Calculated properties

| Formula | Symmetry | System | experiment | Method | Remark | Result |
|---|---|---|---|---|---|---|
| Ag₂Cu₃CoSn₂ | Pm, No. 6 | under 4 GPa | - | r2SCAN | - | atomic volume 14.9 Å^3/atom |
| bromellite (beryllium oxide) | - | [1-100] axis strained uniaxially by -2.4% | unstrained BeO (P63mc): volume = 6.90 Å³/atom (diffraction) | MS1 | - | atomic volume 6.8 Å^3/atom |
| CoIr₆Al | P4/mmm, No. 123 | at the lattice parameters of CoCu₆Al | - | SOGGA | - | mean density of states in a window of roughly ±0.4 eV centred on E_F 0.627 states/eV per atom |
| Fe5Co2Ni | R3m | +3.6% biaxial strain in the (0001) plane | - | HSE06 | - | mean density of states in a window of roughly ±0.2 eV centred on E_F 0.218 states/eV per atom; degree of spin polarisation around E_F 5.78 %; maximum local spin moment 3.308 μ_B |
| HfCrAu₆ | P4/mmm, No. 123 | - | - | LDA | not the ground state; doubtful: it includes the strain energy of another functional's geometry | formation energy -0.05 eV per atom |
| HfTiNbSn | P4mm, No. 99 | - | - | r2SCAN+SOC | - | formation energy -0.28 eV per atom |
| PbGe9 | I-4m2 | -0.5% biaxial strain in the (100) plane | - | LDA | - | mean density of states in a window of roughly ±0.2 eV centred on E_F 0.076 states/eV per atom |
| TiIrNi₂Ge₂ | P4mm, No. 99 | - | - | LDA | doubtful: it includes the strain energy of another functional's geometry | formation energy -0.40 eV per atom |
| MnCoAl | I4mm, No. 107 | - | - | PET-OMat-S (machine-learned potential) | doubtful: it relaxed to a cell whose proportions differ from the given one's by over 8% | atomic volume 12.6 Å^3/atom |
| ordered Sn₀.₂₅Si₀.₇₅ | P-4m2, No. 115 | - | - | MACE-MPA-0 (machine-learned potential) | - | bulk modulus 74 GPa |
| 1:2 ordered perovskite barium magnesium tantalate | - | - | - | PBEsol | - | calculated minimum direct band gap 3.511 eV |
| Ti₈Co₇Ir | I4/mmm, No. 139 | - | - | r2SCAN | - | mean density of states in a window of roughly ±0.4 eV centred on E_F 0.653 states/eV per atom; degree of spin polarisation around E_F 65.31 %; maximum local spin moment 1.492 μ_B |
| Pb₂Zn₃S₅ | R3m, No. 160 | - | - | r2SCAN | - | atomic volume 24.7 Å^3/atom |
| Hf₂SnS₄Se₂ | P3m1, No. 156 | under 1 GPa | - | r2SCAN+D3(BJ) | - | atomic volume 22.8 Å^3/atom |
| disodium cyanamide | C2/m, No. 12 | - | - | PET-OMat-S+D3(BJ) (machine-learned potential) | - | atomic volume 12.7 Å^3/atom |
| C₆H₆N₄O₂ | P-1, No. 2 | +2% biaxial strain parallel to (100), zero out-of-plane strain | - | HSE06+D3(BJ) | doubtful | electron effective mass 2.26 m₀ |